Simulation summary

crystal & symmetry & system & theory & result & experimental value \\
\hline
orthorhombic LaSb$_{3}$O$_{9}$ & Cmcm, orthorhombic & - & DFT-r2SCAN & r2SCAN phonon thermal conductivity in the a direction at 300 K from Boltzmann transport theory 8.89 W m-1 K-1; κ$_{ph}$(300 K) parallel to b from the Peierls–Boltzmann equation at the r²SCAN level 6.85 W m-1 K-1; c-axis κ$_{lat}$ at 300 K from first-principles Boltzmann transport (r²SCAN) 5.21 W m-1 K-1; cutoff MFP giving half of the total lattice thermal conductivity at 300 K by the BTE with the r2SCAN meta-GGA 35.9 nm; mean κ$_{lat}$ at 300 K with no phonon–isotope scattering (r2SCAN phonon BTE) 7.00 W m-1 K-1; 4-phonon to total scattering rate ratio for heat-carrying modes (phonon BTE, r2SCAN, 300 K) 7.0 % & - \\
tetragonal chromium antimonate & I4$_{1}$md, tetragonal & (100) slab & DFT-r2SCAN & IP 6.52 eV & - \\
layered lithium niobite & - & - & DFT-r2SCAN & volume 9.5 Å3/atom & volume = 9.66 Å³/atom (diffraction) \\
langasite-type Ca$_{3}$Al$_{3}$NbSi$_{2}$O$_{14}$ & - & - & DFT-HSE06 & calculated lowest direct bandgap 5.78 eV; D$_{calc}$ 3.49 g cm⁻³; energy above the convex hull of competing phases 4 meV atom⁻¹ & - \\
tetragonal Mg$_{14}$ZnVO$_{16}$ & P4/mmm, tetragonal & - & r2SCAN+U & formation enthalpy -2.90 eV/atom & - \\
triclinic Nb$_{2}$Se$_{9}$ & P$\bar{1}$, triclinic & - & AMSET without the carriers' screening of phonons (r2SCAN's bands fitted to HSE06's, with spin-orbit coupling) & electron mobility at 300 K (AMSET) 12 cm²/Vs; AMSET power factor at 300 K and optimal electron doping 8.4 μW/(cm K²); thermoelectric power from AMSET for 10¹⁹ electrons/cm³ at 300 K -424 μV K⁻¹; maximum n-type thermoelectric figure of merit at 300 K for an assumed κ$_{L}$ 0.21; second-best-axis μ$_{n}$ at 300 K computed with AMSET 7 cm²/Vs; 1/τ$_{POP}$ (electrons, pure crystal, 300 K) 101.5 per ps & - \\
Heusler Co2HfSn & Fm-3m & - & DFT-r2SCAN & D$_{calc}$ 11.48 g cm⁻³; energy above the convex hull of competing phases -62 meV atom⁻¹; E$_{coh}$ 5.16 eV/atom; DOS at E$_{F}$ 0.18 per eV per atom & density = 11.56 g/cm³ (AlCu2Mn type, X-ray density) \\
monoclinic SrYScTe$_{4}$ & P2/m, monoclinic & - & DFT-r2SCAN & calculated band gap 0.69 eV & - \\